Q: What does PBEsol give for MgHgH<sub>3</sub>F (Amm2)?
A: The average volume per atom is 11.9 Å3/atom.

In experiments on TiN (Fm-3m) at ambient pressure, the volume is 9.49 Å³/atom (diffraction).
Task: estimate the MEAM (force field) result for osbornite (TiN) (at 3 GPa).
Answer: average volume per atom 9.4 Å3/atom

Measurements on NaF (Fm-3m) find a volume of 12.44 Å³/atom (303 K, diffraction).
Q: What does LDA give for rock-salt NaF?
A: The average volume per atom is 11.5 Å3/atom.

Q: What does PBEsol give for Sr<sub>4</sub>Bi<sub>2</sub>PN (Amm2)?
A: The average volume per atom is 30.0 Å3/atom.